At the DFT (PBE) level, wurtzite InP (P63mc) shows a single-crystal elastic constant C33 of 119.0 GPa, a single-crystal elastic constant C44 of 25.92 GPa, a Voigt-Reuss-Hill Poisson ratio ν_VRH of 0.277, a Vickers hardness H_V from an empirical formula of 4.669 GPa, a v_L (polycrystal) of 4.704 km s⁻¹ and a S-wave velocity of the polycrystalline material of 2.611 km s⁻¹. Experiment gives InP (F-43m) a microindentation hardness of 4.1 GPa and a longitudinal speed of sound of 5.13 km/s. Experiment gives InP (zincblende, F-43m) a Poisson's ratio of 0.37 (single crystal, 300 K, stress and strain within (111) plane, derived from measured elastic constants, ultrasound velocity) and a transverse speed of sound of 3.1 km/s (300 K).

According to DFT (PBEsol), zinc monoselenide (P63mc) (on the lattice of ZnS) has a single-crystal elastic constant C33 of 189.1 GPa and a single-crystal elastic constant C44 of 18.14 GPa.

At the DFT (PBEsol) level, Ga2AlNAs2 (P3m1) shows a single-crystal elastic constant C33 of 181.8 GPa and a single-crystal elastic constant C44 of 38.35 GPa.

According to DFT-LDA, InTe (P63/mmc) has a single-crystal elastic constant C33 of 43.21 GPa and a single-crystal elastic constant C44 of 10.47 GPa.

At the DFT-LDA level, ZrGeO4 (I-4m2) shows a single-crystal elastic constant C33 of 271.9 GPa, a single-crystal elastic constant C44 of 38.89 GPa, a Voigt-Reuss-Hill Poisson ratio ν_VRH of 0.366, a v_L (polycrystal) of 7.181 km s⁻¹, a S-wave velocity of the polycrystalline material of 3.300 km s⁻¹ and a Debye temperature from elastic constants of 481.4 K.

At the DFT-LDA level, MgZnHf2O6 (R3) shows a single-crystal elastic constant C33 of 243.1 GPa, a single-crystal elastic constant C44 of 55.98 GPa, a Voigt-Reuss-Hill Poisson ratio ν_VRH of 0.332, a v_L (polycrystal) of 5.744 km s⁻¹, a S-wave velocity of the polycrystalline material of 2.881 km s⁻¹ and a Debye temperature from elastic constants of 431.9 K.

At the DFT (PBE) level, IrCuAl2 (P4/mmm) shows a single-crystal elastic constant C33 of 197.5 GPa and a single-crystal elastic constant C44 of 107.6 GPa.

At the DFT (PBE) level, MgSnN2 (P3m1) (on the lattice of MgGeN2) shows a single-crystal elastic constant C33 of 317.7 GPa, a single-crystal elastic constant C44 of 29.23 GPa, a Voigt-Reuss-Hill Poisson ratio ν_VRH of 0.398, a v_L (polycrystal) of 7.027 km s⁻¹, a S-wave velocity of the polycrystalline material of 2.892 km s⁻¹ and a Debye temperature from elastic constants of 422.0 K.

According to DFT (PBEsol), InGaAlN3 (P3m1) has a single-crystal elastic constant C33 of 360.4 GPa, a single-crystal elastic constant C44 of 66.85 GPa, a Voigt-Reuss-Hill Poisson ratio ν_VRH of 0.289, a Vickers hardness H_V from an empirical formula of 12.44 GPa, a v_L (polycrystal) of 7.002 km s⁻¹ and a S-wave velocity of the polycrystalline material of 3.811 km s⁻¹.

According to DFT-LDA, ordered In0.25Al0.75Sb (P-4m2) (on the lattice of GaAl3Sb4) has a single-crystal elastic constant C33 of 89.05 GPa and a single-crystal elastic constant C44 of 35.62 GPa.

At the DFT (PBE) level, Mg2HfSiO6 (R3) (on the lattice of Mg2TiSiO6) shows a single-crystal elastic constant C33 of 266.1 GPa, a single-crystal elastic constant C44 of 92.83 GPa, a Voigt-Reuss-Hill Poisson ratio ν_VRH of 0.280, a v_L (polycrystal) of 7.348 km s⁻¹, a S-wave velocity of the polycrystalline material of 4.063 km s⁻¹ and a Debye temperature from elastic constants of 630.8 K.

According to RPBE, NaSnP (P63mc) has a single-crystal elastic constant C33 of 32.88 GPa, a single-crystal elastic constant C44 of 7.51 GPa, a Voigt-Reuss-Hill Poisson ratio ν_VRH of 0.245, a v_L (polycrystal) of 3.569 km s⁻¹, a S-wave velocity of the polycrystalline material of 2.074 km s⁻¹ and a Debye temperature from elastic constants of 226.8 K.

According to DFT (PBEsol), AlB2-type hafnium diboride has a single-crystal elastic constant C33 of 476.6 GPa, a single-crystal elastic constant C44 of 279.5 GPa, a Voigt-Reuss-Hill Poisson ratio ν_VRH of 0.134, a v_L (polycrystal) of 7.315 km s⁻¹, a S-wave velocity of the polycrystalline material of 4.755 km s⁻¹ and a Debye temperature from elastic constants of 727.2 K. In the lab, it shows a Poisson's ratio of 0.12 (298 K) and a Debye temperature of 550 K.

According to DFT-LDA, Li2ClF (P4/mmm) has a single-crystal elastic constant C33 of 111.8 GPa, a single-crystal elastic constant C44 of 30.99 GPa, a Voigt-Reuss-Hill Poisson ratio ν_VRH of 0.222, a v_L (polycrystal) of 6.514 km s⁻¹, a S-wave velocity of the polycrystalline material of 3.896 km s⁻¹ and a Debye temperature from elastic constants of 559.3 K.

At the DFT (PBEsol) level, Ga2AlP3 (P3m1) shows a single-crystal elastic constant C33 of 171.5 GPa and a single-crystal elastic constant C44 of 44.41 GPa.

According to DFT (PBEsol), ordered AlAs0.5Sb0.5 (P3m1) (on the lattice of Ga2AsSb) has a single-crystal elastic constant C33 of 124.5 GPa, a single-crystal elastic constant C44 of 29.14 GPa, a Voigt-Reuss-Hill Poisson ratio ν_VRH of 0.280, a v_L (polycrystal) of 5.168 km s⁻¹, a S-wave velocity of the polycrystalline material of 2.857 km s⁻¹ and a Debye temperature from elastic constants of 321.6 K.

At the rVV10 level, 2H-tungsten(IV) selenide shows a single-crystal elastic constant C33 of 56.10 GPa, a single-crystal elastic constant C44 of 14.51 GPa and a Voigt-Reuss-Hill Poisson ratio ν_VRH of 0.230. As measured, WSe2 (2H, P63/mmc) has a C33 of 52.1 GPa (few layers, 300 K, Raman spectroscopy with linear chain analysis) and a C44 of 18.6 GPa (few layers, 300 K, Raman spectroscopy with linear chain analysis).

At the DFT-LDA level, K4PCl (R-3m) (remark: doubtful: it relaxed to a cell whose proportions differ from the given one's by over 8%) shows a single-crystal elastic constant C33 of 14.10 GPa and a single-crystal elastic constant C44 of 7.46 GPa.

According to DFT (PBE), wurtzite cadmium(II) sulfide has a single-crystal elastic constant C33 of 87.44 GPa, a single-crystal elastic constant C44 of 15.19 GPa, a Voigt-Reuss-Hill Poisson ratio ν_VRH of 0.355, a v_L (polycrystal) of 4.089 km s⁻¹, a S-wave velocity of the polycrystalline material of 1.941 km s⁻¹ and a Debye temperature from elastic constants of 219.8 K. Measurements on it find a C33 of 91.83 GPa (B4 (α-ZnS type), 300 K), a C44 of 15 GPa (wurtzite, 300 K), a Poisson's ratio of 0.38 (hexagonal, polycrystal, 293 K), a longitudinal speed of sound of 4.5 km/s (single crystal, 300 K, piezoelectrically active mode), a transverse speed of sound of 1.8 km/s (300 K) and a Debye temperature of 216 K (calorimetric, low-temperature limit, T = 0; Mn impurity present).

According to DFT (PBE), Mg3ZnO4 (P4/mmm) has a single-crystal elastic constant C33 of 255.7 GPa, a single-crystal elastic constant C44 of 122.6 GPa, a Voigt-Reuss-Hill Poisson ratio ν_VRH of 0.230, a v_L (polycrystal) of 8.191 km s⁻¹, a S-wave velocity of the polycrystalline material of 4.848 km s⁻¹ and a Debye temperature from elastic constants of 747.8 K.

According to PBE+D3(BJ), W2S3Se (P3m1) has a single-crystal elastic constant C33 of 68.22 GPa, a single-crystal elastic constant C44 of 22.48 GPa and a Voigt-Reuss-Hill Poisson ratio ν_VRH of 0.197.

According to DFT (PBE), wurtzite aluminium nitride (P63mc) has a single-crystal elastic constant C33 of 355.4 GPa, a single-crystal elastic constant C44 of 112.1 GPa, a Voigt-Reuss-Hill Poisson ratio ν_VRH of 0.241, a Vickers hardness H_V from an empirical formula of 18.33 GPa, a v_L (polycrystal) of 10.55 km s⁻¹ and a S-wave velocity of the polycrystalline material of 6.158 km s⁻¹. Experimentally, it has a C33 of 389 GPa, a C44 of 125 GPa (wurtzite, 298 K), a Poisson's ratio of 0.24 (ceramic), a Vickers hardness of 1200 kgf/mm² (hexagonal), a longitudinal speed of sound of 10.4 km/s and a transverse speed of sound of 6280 m/s (ceramic).

According to DFT (PBEsol), Cs2FCl (R-3m) has a single-crystal elastic constant C33 of 29.07 GPa, a single-crystal elastic constant C44 of 12.37 GPa, a Voigt-Reuss-Hill Poisson ratio ν_VRH of 0.316, a v_L (polycrystal) of 2.693 km s⁻¹, a S-wave velocity of the polycrystalline material of 1.397 km s⁻¹ and a Debye temperature from elastic constants of 145.6 K.

According to DFT (PBEsol), Ta2Al3 (P4/m) (on the lattice of Ta2Ga3) has a single-crystal elastic constant C33 of 234.3 GPa and a single-crystal elastic constant C44 of 122.3 GPa.

At the DFT (PBEsol) level, ordered Al0.5In0.5N (R-3m) shows a single-crystal elastic constant C33 of 469.3 GPa, a single-crystal elastic constant C44 of 121.6 GPa, a Voigt-Reuss-Hill Poisson ratio ν_VRH of 0.240, a v_L (polycrystal) of 7.638 km s⁻¹, a S-wave velocity of the polycrystalline material of 4.465 km s⁻¹ and a Debye temperature from elastic constants of 674.9 K.

According to GFN1-xTB (tight binding), PbGe5C2 (P3m1) has a single-crystal elastic constant C33 of 104.8 GPa and a single-crystal elastic constant C44 of 2.33 GPa.

At the optB88-vdW level, gray elemental selenium (remark: doubtful: it relaxed to a cell whose proportions differ from the given one's by over 8%) shows a single-crystal elastic constant C33 of 90.48 GPa, a single-crystal elastic constant C44 of 35.83 GPa and a Voigt-Reuss-Hill Poisson ratio ν_VRH of 0.257. In experiments on it, the C33 is 74.1 GPa (hexagonal, single crystal, 300 K), the C44 is 18.3 GPa (at room temperature, on a single crystal) and the Poisson's ratio is 0.27 (trigonal, isotropic value calculated from elastic data).

According to DFT (PBE), 6H-carborundum has a single-crystal elastic constant C33 of 532.0 GPa and a single-crystal elastic constant C44 of 159.8 GPa. As measured, SiC (P63mc) has a C33 of 564 GPa (6H, single crystal, 298 K, mixed polytype specimen, predominantly 6H) and a C44 of 169 GPa (6H, single crystal).

At the DFT (PBEsol) level, ordered Cs0.5Rb0.5I (P4/mmm) shows a single-crystal elastic constant C33 of 26.97 GPa, a single-crystal elastic constant C44 of 6.59 GPa, a Voigt-Reuss-Hill Poisson ratio ν_VRH of 0.250, a v_L (polycrystal) of 2.306 km s⁻¹, a S-wave velocity of the polycrystalline material of 1.331 km s⁻¹ and a Debye temperature from elastic constants of 124.7 K.

According to DFT (PBEsol), zirconium disulphide (I-42d) has a single-crystal elastic constant C33 of 23.17 GPa, a single-crystal elastic constant C44 of 6.78 GPa, a Voigt-Reuss-Hill Poisson ratio ν_VRH of 0.248, a v_L (polycrystal) of 2.224 km s⁻¹, a S-wave velocity of the polycrystalline material of 1.288 km s⁻¹ and a Debye temperature from elastic constants of 138.3 K.

At the DFT (PBE) level, Cu2InAlO4 (P-3m1) shows a single-crystal elastic constant C33 of 406.8 GPa, a single-crystal elastic constant C44 of 26.43 GPa, a Voigt-Reuss-Hill Poisson ratio ν_VRH of 0.347, a v_L (polycrystal) of 5.953 km s⁻¹, a S-wave velocity of the polycrystalline material of 2.878 km s⁻¹ and a Debye temperature from elastic constants of 418.5 K.

At the DFT (PBEsol) level, titanium orthosilicate (I-4) shows a single-crystal elastic constant C33 of 125.4 GPa, a single-crystal elastic constant C44 of 32.61 GPa, a Voigt-Reuss-Hill Poisson ratio ν_VRH of 0.384, a v_L (polycrystal) of 8.441 km s⁻¹, a S-wave velocity of the polycrystalline material of 3.667 km s⁻¹ and a Debye temperature from elastic constants of 449.9 K.